V2TlS2 (space group I4/mmm) / PET-OMAD-S (machine-learned potential) / volume 18.5 Å³/atom
stishovite (silicon dioxide), -2.4% uniaxial strain along [110] / HSE06@PBE / computed smallest direct gap 7.721 eV; vs measured: unstrained SiO2 (P42/mnm): optical gap 8.75 eV (single crystal, 290 K, optical absorption threshold)
AgMo (space group Cmme) / PBEsol / density of states within about 0.2 eV of the Fermi level 0.602 states/eV per atom / mean Fermi velocity 5.627 10⁵ m/s
rutile stannic oxide (space group P42/mnm) / HSE06@PBE / computed smallest direct gap 2.698 eV; vs measured: band gap 3.6 eV (300 K, optical)
211 MAX phase Nb2AlC / WC (remark: doubtful: it includes the strain energy of another functional's geometry) / formation energy -0.60 eV/atom
LiPdAl2 (space group Fm-3m) / PBEsol / lattice constant a 6.048 Å / density 5.024 g/cm³ / mean distance to the nearest neighbour 2.619 Å; vs measured: a = 6.046 Å (diffraction)
Zn2SeTe (space group P-4m2), -2.4% biaxial strain in the (001) plane / PBE0@PBE / computed smallest direct gap 2.578 eV; vs measured: unstrained ZnSe0.5Te0.5 (alloy, F-43m): band gap 2.3 eV
tetragonal yttrium dicarbide (space group I4/mmm), -1% uniaxial strain along [001] / r2SCAN / lowest optical phonon at the zone centre (negative if imaginary) 324.3 cm⁻¹ / resistivity from phonons at 300 K (in the basal plane) 18.62 μΩ cm / resistivity from phonons at 300 K (along c) 9.424 μΩ cm / electron-phonon coupling constant λ 0.572 / electrons' mean free path at 300 K 7.785 nm; vs measured: unstrained YC2 (CaC2 type, I4/mmm): resistivity 30 μΩ cm (polycrystal, 293 K, hot-pressed, 3-20% porosity); unstrained YC2 (I4/mmm): resistivity 30 μΩ cm
tetragonal cesium superoxide (space group I4/mmm) / PBEsol / volume 22.2 Å³/atom; vs measured: volume 24.55 Å³/atom (diffraction)
NaIn2 (space group Fd-3m) / r2SCAN / density of states within about 0.2 eV of the Fermi level 0.461 states/eV per atom / Drude plasma energy (mean over directions) 6.265 eV / resistivity times mean free path, ρλ (mean over directions) 12.70 10⁻¹⁶ Ω m²
ZnO (space group F-43m), +2% biaxial strain in the (111) plane / PBE+D4+U / energy relative to the unstrained cell 6.887 meV/atom / mean in-plane stress, positive in tension 5.383 GPa
rocksalt cadmium sulphide / PBE0@PBE / computed smallest direct gap 3.563 eV; vs measured: CdS (P63mc): band gap 2.4 eV (295 K)
alpha-diplatinum silicide, at 8 GPa / PBE / resistivity times mean free path, ρλ (in the basal plane) 17.23 10⁻¹⁶ Ω m² / resistivity times mean free path, ρλ (along c) 6.198 10⁻¹⁶ Ω m²
TaTiMoP3 (space group P3m1) / r2SCAN / density of states within about 0.2 eV of the Fermi level 0.372 states/eV per atom / shear modulus (Hill average) 111.7 GPa / Young's modulus (Hill average) 279.4 GPa / elastic constant C11 265.2 GPa / elastic constant C12 110.5 GPa / elastic constant C13 146.2 GPa
AgZn2 (space group I4/mcm) / r2SCAN / density of states within about 0.2 eV of the Fermi level 0.271 states/eV per atom
TiTaW2 (space group P4mm) / SevenNet-0 (machine-learned potential) / bulk modulus 201 GPa